crystal & space group & case & lab value & theory & remark & result \\
\hline
Ag4Pt2InAl & P-6m2 & - & - & r²SCAN & - & volume 18.3 Å³ per atom \\
Be$_5$CdTe$_6$ & No. 157 & - & - & HISS+SOC & - & theoretical band gap 2.69 eV \\
hollandite titanium dioxide & - & - & TiO2 (anatase, I41/amd): band gap = 3.2 eV & DFT-LDA & - & theoretical band gap 2.54 eV \\
yttrium fluoroselenide & No. 186 & - & YSeF (Pnma): volume = 21.28 Å³/atom (diffraction) & SevenNet-0 (machine-learned potential) & - & volume 21.6 Å³ per atom \\
MgLa$_2$ZrO$_6$ & No. 146 & - & - & SevenNet-l3i5 (machine-learned potential) & - & shear modulus (Hill average) 60.61 GPa; Young's modulus (Hill average) 152.8 GPa; elastic constant C11 237.7 GPa; elastic constant C12 108.5 GPa; elastic constant C13 54.67 GPa; elastic constant C33 122.8 GPa \\
Hg$_2$Zn$_3$S$_2$Te$_3$ & No. 160 & (10$\bar{1}$0) plane strained biaxially by -0.5% & - & r²SCAN+rVV10 & - & energy relative to the unstrained cell 0.336 meV/atom; mean in-plane stress, positive in tension -0.413 GPa \\
Ta$_5$V & No. 65 & (010) plane strained biaxially by +0.75% & - & r²SCAN & - & volume 17.4 Å³ per atom \\
Sr$_2$ZnS$_2$F$_2$ & No. 115 & - & - & r²SCAN & doubtful & hole mass (harmonic mean over directions) 1.034 m_e \\
NiCu$_2$Sn$_4$ & No. 12 & uniaxially strained by -1% along [001] & - & PET-OMat-S (machine-learned potential) & without LO-TO splitting & highest zone-center phonon frequency 224 cm⁻¹ \\
Ga2AlNSb2 & P3m1 & - & - & HSE & - & theoretical band gap 0.00 eV \\
BaCuPF & P4/nmm & on the lattice of BaMnPF & - & GGA-PBEsol & without LO-TO splitting & highest zone-center phonon frequency 303 cm⁻¹ \\
Na$_2$PtS$_2$ & No. 71 & - & - & HSE & - & theoretical band gap 1.81 eV \\